Calculated properties

hybrid DFT (HSE06) gives monoclinic Mg₃WN₄ (C2/m) a theoretical band gap of 3.00 eV. MACE-MPA-0 (machine-learned potential) predicts that KLuTe2 (R-3m) has an energy of formation of -1.38 eV/atom. hybrid DFT (HSE06) gives Au5Zn (P-62m) a theoretical band gap of 0.00 eV. AM05 predicts that orthorhombic Ba₃Ga₂Ge₂ (Immm) has a theoretical band gap of 0.00 eV. r²SCAN+D4 predicts that triclinic CH₃F₂NOS (P1̄) (biaxial ε_∥ = -2%, (100) plane) has a theoretical band gap of 5.64 eV. hybrid DFT (HSE06) predicts that monoclinic In₂Ga₂PAs₃ (Cc) (P1 site ordering, fraction of unlike pairs = 58%) has a volume of 24.9 Å³/atom. PET-OMAD-S (machine-learned potential) gives orthorhombic NbMoSi (Pnma) (pressure: 15 GPa) a volume of 14.3 Å³/atom. DFT (r2SCAN) predicts that trigonal FeCoCd (P3m1) has a net moment of 1.48 μB/atom. r²SCANh predicts that monoclinic YLuCl₂Br₄ (C2) (biaxial ε_∥ = +1.5%, (001) plane) has a theoretical smallest direct gap of 5.450 eV. WC predicts that tetragonal Mo₃Cr₂ (P4/mmm) has a density of states within about 0.2 eV of the Fermi level of 0.654 states/eV per atom. N12 predicts that orthorhombic In₃GaAs₂Sb₂ (Pmm2) has an energy of formation of -0.10 eV/atom. DFT (r2SCAN) predicts that cubic ScPtAgAl (F4̄3m) has an energy of formation of -0.80 eV/atom. MS2 predicts that trigonal MnNiSe₂O₈ (P3̄m1) (remark: not the ground state) has a net moment of 0.58 μB/atom. hybrid DFT (HSE06) gives CuGa4AlTe8 (P-42m) a theoretical smallest direct gap of 1.123 eV and a median energy of the optical transitions of 4.750 eV. DFT (PBEsol) predicts that trigonal Na₂SrMnP₂O₈ (P3̄m1) has a net moment of 0.36 μB/atom. DFT (PBEsol) predicts that tetragonal Sr₂CoPd₃Ga₄ (P4̄m2) (remark: doubtful: it relaxed to a cell whose proportions differ from the given one's by over 8%) has a volume of 19.0 Å³/atom. r²SCAN+D3(BJ) predicts that monoclinic Hf₃Sn₃S₂Se₁₀ (Cm) has a volume of 25.5 Å³/atom. mTASK predicts that monoclinic Fr₃CuAg₂Sb₂ (C2/m) has a theoretical smallest direct gap of 2.454 eV. SCAN+rVV10 gives monoclinic In₄GaN₂As₃ (Cm) (remark: doubtful: it includes the strain energy of another functional's geometry) an energy of formation of -0.08 eV/atom. DFT (r2SCAN) predicts that hexagonal Mo₄GaGeC₂ (P6̄m2) has an energy of formation of -0.12 eV/atom. PET-OMat-S (machine-learned potential) gives trigonal Tl₂LiMnH₆ (P3̄m1) (remark: doubtful: it relaxed to a cell whose proportions differ from the given one's by over 8%) a volume of 13.7 Å³/atom. DFT (r2SCAN) gives tetragonal Ag₄WO₅ (I4/m) (biaxial ε_∥ = +1%, (001) plane) an energy relative to the unstrained cell of 0.702 meV/atom and a mean in-plane stress, positive in tension of 1.174 GPa. DFT (PBEsol) predicts that rhombohedral CdMnTe₂ (R3m) (remark: not the ground state) has a lowest optical phonon at the zone centre (negative if imaginary) of 30.90 cm⁻¹. HSE06+D3(BJ) gives 1T-titanium diselenide (P3̄m1) (uniaxial strain ε = +0.75% along [112̄0]) a theoretical band gap of 0.00 eV. As measured, unstrained TiSe2 (1T, normal state (1x1x1), P-3m1) has a band gap of 0.07 eV (300 K, earlier equilibrium experiments).